* SbBN2 (Cmm2): r2SCAN+rVV10 volume 12 Å³/atom
* Na$_2$Sb$_2$O$_3$S$_3$ (R3, rhombohedral): PBE density of states within about 0.2 eV of the Fermi level 0.159 states/eV per atom
* HfZr intermetallic (Cmmm, orthorhombic), at 1.5 GPa: PBE lattice constant a 3.189 Å, lattice constant b 5.279 Å, lattice constant c 5.293 Å, density 10.05 g/cm³, mean distance to the nearest neighbour 3.084 Å, shortest distance from Hf to its first shell of neighbours 3.084 Å
* Fe$_5$Ni intermetallic (Cmmm, orthorhombic), +1.5% biaxial strain in the (001) plane: PW91 magnetic moment 2.3 μB/atom
* magnesium manganese aluminum selenide Mg$_2$Mn$_3$AlSe$_8$ (R$\bar{3}$m, rhombohedral), -1% biaxial strain in the (11-20) plane: PBEsol magnetic moment 0.8 μB/atom
* ZrGeO$_4$ (Pmn2$_1$, orthorhombic): rigid-ion Morse (force field) (remark: without LO-TO splitting) highest zone-center phonon 958 cm-1 [lab value: ZrGeO4 (I41/a): highest zone-centre phonon 802 cm⁻¹ (powder, Raman spectroscopy)]
* tantalum vanadium sulfide TaVS$_5$ (I4mm, tetragonal): PET-OMAD-S (machine-learned potential) lowest optical phonon at the zone centre (negative if imaginary) -44.67 cm⁻¹
* SiGe (Pmma, orthorhombic): LDA volume 21 Å³/atom
* orthorhombic Cd2SeSO8 (Amm2, no. 38), +1.6% biaxial strain in (001), no Poisson relaxation: HSE06@PBE computed band gap 3.8 eV
* L10 PtCo: PBE density of states within about 0.2 eV of the Fermi level 1.139 states/eV per atom, mean Fermi velocity 3.794 10⁵ m/s, spin polarisation near the Fermi level -64.51 %, largest spin moment on one atom 1.905 μB [lab value: ordered moment 1.7 μB (for Co, on a powder)]
* Bi7Sb (R3m), -1% uniaxial strain along [0001]: r²SCAN volume 36 Å³/atom
* tin cadmium oxide SnCdO$_2$ (P4mm, tetragonal): r²SCAN computed band gap 0.8 eV
* ZrPtS2Te2, sheet: HSE06 (remark: doubtful: the step to a band edge, which was taken from another method's bands, may not hold here) ionization potential 4.5 eV
* CdMnTe2 (P-3m1), -3% uniaxial strain along [0001], other dimensions held: LDA computed band gap 0.0 eV [lab value: unstrained CdMnTe2 (alloy, F-43m): band gap 2.2 eV (293 K, optical absorption edge)]
* AgCoMnO4 (Pnma): PBE+U volume 12 Å³/atom
* α-SnO (P4/nmm): vdW-DF-cx energy relative to the Pmn21 structure -81.04 meV/atom
* Zr3Mo3GaSn (R3), +2.25% uniaxial strain along [1-100]: r²SCAN computed band gap 0.0 eV
* NaAgO (F-43m): r²SCAN formation energy -0.7 eV/atom
* NbVO5 (Cm), at 8 GPa: PBE hole mass (harmonic mean over directions) 1.972 m_e
* MoGeSi (Pnma, orthorhombic), -1.2% biaxial strain in the (001) plane: PBEsol density of states within about 0.4 eV of the Fermi level 0.126 states/eV per atom, energy relative to the unstrained cell 5.593 meV/atom, mean in-plane stress, positive in tension -5.031 GPa
* hafnium telluride HfTe$_2$, nanosheet: PBEsol mean distance to the nearest neighbour 2.861 Å, height between the outermost atoms 3.566 Å, lattice constant a 3.876 Å, mean distance from the Hf site to its 6 nearest neighbours 2.861 Å
* CoGeVO$_4$ (Pnma, orthorhombic): r²SCAN magnetic moment 0.0 μB/atom
* In$_2$CdGeO$_6$ (P$\bar{6}$m2, hexagonal): PBE+D3(BJ) density of states within about 0.2 eV of the Fermi level 0.088 states/eV per atom
* zircon-type VLaO$_4$, +3% biaxial strain in the (100) plane, other dimensions held: PBEsol electron effective mass 1.24 m_e
* cubic RbPbI3 (Pm-3m): PBEsol volume 49 Å³/atom
* Sn2Sc2Se5 (Cm): r²SCAN volume 26 Å³/atom
* barium cobalt chromium oxide Ba$_5$CoCr$_4$O$_{14}$ (P$\bar{3}$m1, trigonal): r²SCAN magnetic moment 0.4 μB/atom
* MoWS$_2$Se$_2$ (P$\bar{6}$m2, hexagonal), +0.5% biaxial strain in the (0001) plane: rev-vdW-DF2 volume 20 Å³/atom
* Ba2SrZr3O9 (Cmmm): rigid-ion Morse (force field) bulk modulus 181 GPa
* Sr2ZrTiO6 (P4/mcc), +2% biaxial strain in the (001) plane: PBEsol lattice constant a 5.718 Å, lattice constant c 8.053 Å, density 5.176 g/cm³, mean distance to the nearest neighbour 2.123 Å, shortest distance from Sr to its first shell of neighbours 2.639 Å, longest distance from Sr to its first shell of neighbours 3.087 Å
* MoW$_3$S$_5$Se$_3$ (Pm, monoclinic): rev-vdW-DF2 (remark: doubtful) electron effective mass 0.79 m_e
* fluorite CdF$_2$: PBEsol volume 13 Å³/atom [lab value: volume 13.03 Å³/atom (diffraction)]